DFT results

MgBe2Te3 (Cc, no. 9); HSE06; calculated electronic band gap 2.79 eV
Bi3InSe6 (R3m); r²SCAN+rVV10; calculated electronic band gap 0.78 eV; vs observed: Bi1.5In0.5Se3 (alloy, R-3m): band gap = 0.6 eV (film, optical)
Cu2MgSiSe4 (Pmn21); r²SCANh; calculated electronic band gap 2.06 eV
Nb2CrB2 (P4/mbm, no. 127); r2SCAN; calculated electronic band gap 0.00 eV